{"compound": "AlSe", "space_group": "#12", "method": "rev-vdW-DF2", "volume per atom [Å3/atom]": 25.7}
{"compound": "CuW", "space_group": "#123", "system": "(001) in-plane biaxial strain of -1%", "method": "DFT-PBEsol", "volume per atom [Å3/atom]": 13.5}
{"compound": "AlN", "system": "(101̄0) in-plane biaxial strain of -0.5%", "method": "PW91", "volume per atom [Å3/atom]": 10.6, "observed": "unstrained AlN (P63mc): volume = 10.43 Å³/atom (diffraction)"}
{"compound": "MnS", "space_group": "#194", "method": "DFT-PBE", "remark": "not the ground state", "volume per atom [Å3/atom]": 16.3, "observed": "MnS (F-43m): volume = 21.95 Å³/atom (diffraction)"}
{"compound": "ordered Ge₀.₇₅Si₀.₂₅", "space_group": "#8", "system": "(001) in-plane biaxial strain of +3%", "method": "DFT (LDA)", "volume per atom [Å3/atom]": 22.1}
{"compound": "α-N₄Si₃", "space_group": "#159", "system": "(0001) in-plane biaxial strain of -1.5%", "method": "PET-OMAD-S+D3(BJ) (machine-learned potential)", "volume per atom [Å3/atom]": 10.2, "observed": "unstrained N4Si3 (P31c): volume = 10.49 Å³/atom (diffraction)"}
{"compound": "ordered W₀.₈₇₅Mo₀.₁₂₅", "space_group": "#115", "system": "uniaxial [110] strain of +1.5%", "method": "DFT-PBEsol", "volume per atom [Å3/atom]": 16.0}
{"compound": "TaRuN2", "space_group": "P-6", "method": "DFT-PBEsol", "volume per atom [Å3/atom]": 10.9}
{"compound": "ordered WSe₁.₇₅Te₀.₂₅", "space_group": "#6", "method": "GFN1-xTB (tight binding)", "volume per atom [Å3/atom]": 18.9}
{"compound": "CsF₆KPd", "space_group": "#216", "method": "DFT-PBEsol", "volume per atom [Å3/atom]": 18.2}
{"compound": "cubic perovskite O₃SnSr", "method": "WC", "volume per atom [Å3/atom]": 13.7, "observed": "O3SnSr (Pnma): volume = 13.13 Å³/atom (diffraction)"}
{"compound": "SrGaGeH", "space_group": "P3m1", "method": "DFT-PBEsol", "volume per atom [Å3/atom]": 19.2}
{"compound": "ordered Cd₀.₅Zn₀.₅Al₂O₄", "space_group": "#216", "system": "uniaxial [110] strain of +1.5%", "method": "DFT-PBE", "volume per atom [Å3/atom]": 10.4}
{"compound": "rock-salt SrTe", "space_group": "Fm-3m", "method": "rSCAN", "volume per atom [Å3/atom]": 37.7}
{"compound": "InMo₃Te₃", "space_group": "#176", "system": "(0001) in-plane biaxial strain of -3%", "method": "DFT (LDA)", "volume per atom [Å3/atom]": 22.6}
{"compound": "HfSSe", "space_group": "#156", "method": "rev-vdW-DF2", "volume per atom [Å3/atom]": 23.6}
{"compound": "BiNSr₃", "space_group": "#221", "method": "DFT-PBEsol", "volume per atom [Å3/atom]": 27.8}
{"compound": "GeN₄Si₂", "space_group": "#74", "system": "(001) in-plane biaxial strain of -0.8%", "method": "MACE-MPA-0 (machine-learned potential)", "volume per atom [Å3/atom]": 8.9}
{"compound": "PtS₂", "space_group": "#164", "method": "DFT (LDA)", "volume per atom [Å3/atom]": 16.4, "observed": "volume = 18.26 Å³/atom (diffraction)"}
{"compound": "4H-SiC", "space_group": "P63mc", "system": "-3% uniaxial strain along [0001]", "method": "GFN1-xTB (tight binding)", "volume per atom [Å3/atom]": 11.1, "observed": "unstrained SiC (24-layer polytype, R3m): volume = 10.37 Å³/atom (diffraction)"}
{"compound": "ordered W₀.₃₇₅Mo₀.₆₂₅N", "space_group": "#25", "system": "Pmm2 atomic arrangement with 31% mixed pairs", "method": "DFT (LDA)", "volume per atom [Å3/atom]": 9.7}
{"compound": "NbS₅Se₃W₃", "space_group": "#6", "system": "(001) in-plane biaxial strain of +0.75%", "method": "PBE+D3(BJ)", "volume per atom [Å3/atom]": 18.8}
{"compound": "ordered MgSn₀.₅Ge₀.₅O₃", "space_group": "#146", "method": "MACE-MPA-0 (machine-learned potential)", "volume per atom [Å3/atom]": 10.8}
{"compound": "Hf2TiTe6", "space_group": "P-3m1", "method": "r2SCAN+D3(BJ)", "volume per atom [Å3/atom]": 29.4}
{"compound": "ordered Ta₀.₅Nb₁.₅CN", "space_group": "#25", "system": "(001) in-plane biaxial strain of +1.5%", "method": "DFT-r2SCAN", "volume per atom [Å3/atom]": 11.4}
{"compound": "PSbScV", "space_group": "#186", "system": "pressurized to 15 GPa", "method": "PET-MAD-S 1.6 (machine-learned potential)", "volume per atom [Å3/atom]": 16.5}
{"compound": "ordered Hf₀.₅Ti₀.₅NbSi₂", "space_group": "#6", "system": "(100) in-plane biaxial strain of -0.75%", "method": "DFT-r2SCAN", "volume per atom [Å3/atom]": 15.4}
{"compound": "ordered Mg₀.₂₅Zn₀.₇₅O", "space_group": "#156", "system": "(0001) in-plane biaxial strain of +1.2%", "method": "DFT-PBE", "volume per atom [Å3/atom]": 12.5}
{"compound": "Br₆CeLa", "space_group": "#174", "system": "uniaxial [112̄0] strain of +1%", "method": "DFT-PBE", "volume per atom [Å3/atom]": 32.2}
{"compound": "Sc2Se3", "space_group": "R-3m", "method": "DFT (LDA)", "volume per atom [Å3/atom]": 22.6}
{"compound": "LuNbO4", "space_group": "P-4m2", "method": "SevenNet-0 (machine-learned potential)", "volume per atom [Å3/atom]": 11.2}
{"compound": "GaLiSe₂", "space_group": "#160", "system": "Pm atomic arrangement with 50% mixed pairs", "method": "DFT-PBEsol", "volume per atom [Å3/atom]": 23.1, "observed": "GaLiSe2 (Pna21): volume = 22.98 Å³/atom (diffraction)"}